- rhombohedral CdBaS2 (space group R-3m): rMS-RPBEl mean atomic volume 41 Å3/atom; vs experiment: CdBaS2 (Pnma): volume 26.38 Å³/atom (diffraction)
- orthorhombic AuPdAgZr (space group Pmmm): r2SCAN meta-GGA mean atomic volume 18 Å3/atom
- cubic Y3MgO (space group Pm-3m): N12 min. optical phonon freq. at Γ (imag. as negative) 138.8 cm⁻¹
- orthorhombic Al2CuAg (space group Pmm2): r2SCAN+rVV10 mean atomic volume 15 Å3/atom
- tetragonal Ru2HfSb2 (space group I4/mmm): HSE06 hybrid DFT (remark: without LO-TO splitting) top zone-centre optical mode 288 cm⁻¹
- tetragonal MoFr2OI5 (space group I4mm), -4.5% strain applied along the [110] axis: HSE06 hybrid DFT (remark: not the ground state) mean atomic volume 45 Å3/atom
- cubic Ti3HfCN3 (space group Pm-3m): HSE06 hybrid DFT min. optical phonon freq. at Γ (imag. as negative) 206.9 cm⁻¹
- hexagonal LaRbO2 (space group P63/mmc): MACE-MPA-0 (machine-learned potential) single-crystal elastic constant C44 19.55 GPa, Poisson's ratio from the Hill-averaged bulk and shear moduli 0.275, isotropic aggregate VP 4.476 km/s, transverse elastic wave velocity in the polycrystal 2.493 km/s, Debye temperature ΘD from the average sound velocity 303.6 K
- WFeBa2O6 double perovskite (space group Fm-3m): r2SCAN meta-GGA magnetization M 0.4 μ_B/atom
- Li3LaP2 (space group P-3m1): r2SCANh computed direct gap Eg,dir 1.619 eV
- trigonal Zn5CdO6 (space group P3m1): r2SCAN meta-GGA unit cell dimension a 3.275 Å, length of lattice vector c 16.10 Å, volumetric mass density 5.942 g/cm^3, nearest-neighbor distance averaged over all atoms 1.980 Å
- ZnS (space group P3m1), -1% biaxial strain in the (10-10) plane: HSE06 hybrid DFT length of lattice vector c 24.84 Å, volumetric mass density 4.100 g/cm^3, nearest-neighbor distance averaged over all atoms 2.338 Å, shortest center-to-vertex distance in the S coordination polyhedron 2.336 Å, maximum first-shell bond length around sulfur 2.346 Å, strain along the (10-10) plane normal 0.816 %; vs experiment: unstrained ZnS (wurtzite, P63mc): density 4.0859 g/cm³ (298 K, X-ray diffraction)
- monoclinic Ag2CaP (space group Cm): HSE06 hybrid DFT enthalpy of formation -0.4 eV atom⁻¹
- trigonal SnTiS2Te2 (space group P3m1): r2SCAN+D3(BJ) mean atomic volume 26 Å3/atom
- tetragonal Ru2CaSb2 (space group I4/mmm): PBEsol+SOC DOS within ~0.2 eV of EF 0.367 states/eV per atom
- tetragonal Zn3PdNi2 (space group P4/mmm), in the Rh2PdZn3 lattice: r2SCAN meta-GGA ρλ along the c-axis 10.10 10⁻¹⁶ Ω m²
- orthorhombic AgYBaS2Te (space group Cmcm): r2SCAN+D3(BJ)-ATM (remark: doubtful) hole eff. mass (directional harmonic avg.) 0.483 mₑ
- tetragonal Tl3CuSb2Te2 (space group P-4m2): PET-OMAD-S (machine-learned potential) Hill shear modulus 15.05 GPa, isotropic Young's modulus in the Voigt–Reuss–Hill (VRH) scheme 40.24 GPa, single-crystal elastic constant C11 66.57 GPa, single-crystal elastic constant C12 22.96 GPa, single-crystal elastic constant C13 34.82 GPa, single-crystal elastic constant C33 52.26 GPa
- orthorhombic HfCu2BaS4 (space group I222), +2.4% [100] uniaxial strain, lateral dimensions fixed: evGW0@r2SCAN computed direct gap Eg,dir 2.768 eV
- InAuNiSn (space group P3m1), +1.5% biaxial strain in the (11-20) plane: OFR2 DOS within ~0.2 eV of EF 0.525 states/eV per atom, average electron speed at the Fermi level 7.285 10⁵ m/s, mean in-plane normal stress in the tension-positive convention 1.833 GPa
- rhombohedral Zn2Be3Te5 (space group R3m): GGA-PBEsol min. optical phonon freq. at Γ (imag. as negative) 34.59 cm⁻¹, ⟨ε∞⟩ 8.072, n_avg (long-wavelength limit, mean over directions) 2.841, birefringence Δn (ne − no) 0.016
- zircon-type hafnium(IV) silicate, biaxially strained by -3% in the (001) plane: GGA-PBEsol computed direct gap Eg,dir 5.992 eV
- ErScO2 (space group R-3m): PET-OMat-S (machine-learned potential) (remark: without LO-TO splitting) top zone-centre optical mode 628 cm⁻¹
- orthorhombic silver(I) dicyanamide (space group Pnma), -3% strain applied along the [001] axis: r2SCAN meta-GGA ΔE vs. the undeformed cell 0.515 meV atom⁻¹, uniaxial stress σ (positive in tension) -0.354 GPa
- monoclinic GaInV10 (space group C2/m), biaxially strained by +2% in the (100) plane: r2SCAN meta-GGA mean atomic volume 14 Å3/atom
- cubic AgPdSc2 (space group Fm-3m): PET-OMAD-S (machine-learned potential) mean atomic volume 18 Å3/atom
- monoclinic SnPbMg2Te4 (space group P2/m): DFT-LDA (remark: doubtful: it includes the strain energy of another functional's geometry) enthalpy of formation -0.6 eV atom⁻¹
- orthorhombic Zn2Mg2STe3 (space group Pmm2): r2SCAN meta-GGA electron effective mass 0.19 mₑ
- rhombohedral LiClF6 (space group R-3): HSE06 hybrid DFT (remark: doubtful: it relaxed to a cell whose proportions differ from the given one's by over 8%) enthalpy of formation -1.0 eV atom⁻¹
- MAX-phase GaMo2C, +2% [1-100] uniaxial strain, lateral dimensions fixed: HSE06 hybrid DFT (remark: without LO-TO splitting) top zone-centre optical mode 629 cm⁻¹
- monoclinic AlWS4 (space group C2/m): r2SCAN+SOC mean atomic volume 19 Å3/atom
- ZrSn2S4Se2 (space group P3m1), +3% uniaxial strain along [11-20]: HSE06+D3(BJ) min. optical phonon freq. at Γ (imag. as negative) 26.58 cm⁻¹